Calculated properties

- Hf₂CrMn₃ (R3̄m), uniaxial [11̄00] strain of +0.75%: DFT (r2SCAN) (remark: doubtful; without LO-TO splitting) top zone-centre optical mode 340 cm-1
- GaP (gallium(III) phosphide) (Pa3̄): DFT-PBEsol (remark: without LO-TO splitting) top zone-centre optical mode 370 cm-1 [experimental value: GaP (zinc blende, F-43m): highest zone-centre phonon 367.3 cm⁻¹ (300 K, Raman scattering)]
- Zr₃IrCoNiAl₃ (P6̄): PET-OMat-S (machine-learned potential) (remark: without LO-TO splitting) top zone-centre optical mode 326 cm-1
- 3R graphite (carbon), 3 GPa: optB88-vdW (remark: doubtful: the k-mesh, or the interpolation on it, may be too coarse; without LO-TO splitting) top zone-centre optical mode 1555 cm-1 [experimental value: C (diamond, Fd-3m) at ambient pressure: highest zone-centre phonon 1332.3 cm⁻¹ (Raman)]
- SrMgCu₂Zn₂ (P3̄m1): DFT (r2SCAN) (remark: without LO-TO splitting) top zone-centre optical mode 258 cm-1
- LiAlSe₂ (lithium aluminum selenide) (R3̄m): DFT-PBEsol (remark: without LO-TO splitting) top zone-centre optical mode 405 cm-1
- HfO2 (P42/nmc), +2% uniaxial strain along [110], other dimensions held: DFT (r2SCAN) (remark: without LO-TO splitting) top zone-centre optical mode 655 cm-1 [experimental value: unstrained HfO2 (P21/c): highest zone-centre phonon 773 cm⁻¹ (Raman scattering)]
- MoRh₂ (P6₃/mmc): hybrid DFT (HSE06) (remark: without LO-TO splitting) top zone-centre optical mode 226 cm-1
- Mn2AlB2 MAB phase (Cmmm): DFT-PBEsol (remark: without LO-TO splitting) top zone-centre optical mode 924 cm-1
- CsRb₂ScP₂O₈ (P3̄m1): DFT (r2SCAN) (remark: without LO-TO splitting) top zone-centre optical mode 1133 cm-1
- CdAlPS (R3m): DFT-PBEsol (remark: without LO-TO splitting) top zone-centre optical mode 420 cm-1
- TiRh₅ (Cmmm), uniaxial [001] strain of +2%: PET-MAD-S 1.6 (machine-learned potential) (remark: without LO-TO splitting) top zone-centre optical mode 245 cm-1
- PtAgCuAl₃ (Pmm2): DFT-PBEsol (remark: without LO-TO splitting) top zone-centre optical mode 332 cm-1
- LiLa₂AuO₂Te₂ (P4̄m2): r2SCAN+D3(BJ) (remark: without LO-TO splitting) top zone-centre optical mode 413 cm-1
- PbO₂ (lead(IV) oxide) (Pnnm): DFT (LDA) (remark: without LO-TO splitting) top zone-centre optical mode 639 cm-1 [experimental value: PbO2 (P42/mnm): highest zone-centre phonon 653 cm⁻¹ (Raman)]
- D022 TaNi₃, -2.4% biaxial strain parallel to (100): EAM (force field) (remark: without LO-TO splitting) top zone-centre optical mode 308 cm-1
- CaIn₂Te₄ (I4/m): DFT (r2SCAN) (remark: without LO-TO splitting) top zone-centre optical mode 192 cm-1
- Pt₃TeS₃Se₂ (P3m1): r2SCAN+D3(BJ) (remark: without LO-TO splitting) top zone-centre optical mode 312 cm-1
- Ni₂AuSn (Fm3̄m): DFT (r2SCAN) (remark: without LO-TO splitting) top zone-centre optical mode 196 cm-1
- NiTi (P21/m), +1.2% shear strain between [100] and [010]: hybrid DFT (HSE06) (remark: without LO-TO splitting) top zone-centre optical mode 260 cm-1
- Ti₂MoPd (Fm3̄m): DFT-PBEsol (remark: without LO-TO splitting) top zone-centre optical mode 261 cm-1
- NiGe (nickel germanide) (P6₃/mmc): DFT-PBEsol (remark: without LO-TO splitting) top zone-centre optical mode 323 cm-1
- CsNbBr₆ (cesium hexabromoniobate(V)) (R3̄m): DFT (r2SCAN) (remark: without LO-TO splitting) top zone-centre optical mode 243 cm-1
- KNaRbIrH₆ (F4̄3m): hybrid DFT (HSE06) (remark: without LO-TO splitting) top zone-centre optical mode 2197 cm-1
- TaCu₂Al₃ (P4/mmm): vdW-DF2 (remark: without LO-TO splitting) top zone-centre optical mode 282 cm-1
- O1-nickel dioxide (P3̄m1), uniaxial ε_[11̄00] = +1.6%, ε⊥ = 0: SevenNet-0+D3(BJ) (machine-learned potential) (remark: without LO-TO splitting) top zone-centre optical mode 512 cm-1
- TaCo₂B₂ (I4/mmm): HSE03 (remark: without LO-TO splitting) top zone-centre optical mode 652 cm-1
- CdIn₂SiO₆ (R3): DFT (r2SCAN) (remark: without LO-TO splitting) top zone-centre optical mode 703 cm-1
- HfGaAs (P4/nmm): PET-OMat-S (machine-learned potential) (remark: without LO-TO splitting) top zone-centre optical mode 204 cm-1
- PbGe₃Si₂N₈ (R3̄m): DFT-PBEsol (remark: without LO-TO splitting) top zone-centre optical mode 813 cm-1
- TiZrPtSe₆ (P312): rVV10 (remark: without LO-TO splitting) top zone-centre optical mode 236 cm-1
- SnZn₄Se₅ (Imm2): PET-OMat-S (machine-learned potential) (remark: without LO-TO splitting) top zone-centre optical mode 211 cm-1